ordered Sn0.5Ge0.5S0.25Se0.75 (I4/mmm) (at a pressure of 2 GPa) was studied in GAM, where its atomic volume equals 25.8 Å3/atom. As measured, C8H20AuF6N4P (C2/m) at ambient pressure has a volume of 9.40 Å³/atom (90 K, diffraction). Within HSE06+D3, C8H20AuF6N4P (C2/m) (at a pressure of 3 GPa) is found to have an atomic volume of 8.1 Å3/atom. VTaP2O10 (P4mm) was studied in GGA-PBEsol, where its atomic volume equals 11.6 Å3/atom. ordered W1.5Mo1.5Pt (P-4m2) ((001) in-plane biaxial strain of -1.2%) was studied in PET-OMat-S (machine-learned potential), where its atomic volume equals 15.6 Å3/atom. Within PET-OMat-S (machine-learned potential), ordered Hf0.5Zr0.5NiAuAl (P3m1) is found to have an atomic volume of 16.6 Å3/atom. Within PET-OMat-S (machine-learned potential), AlFe4Co8Si3 (Pm-3m) ((001) in-plane biaxial strain of -1.5%) is found to have an atomic volume of 11.1 Å3/atom. Within r²SCAN, Ge2ZnS2Te (P-3m1) is found to have an atomic volume of 20.7 Å3/atom. Zn2CdBa (R3m) was studied in r2SCAN+SOC, where its atomic volume equals 26.9 Å3/atom.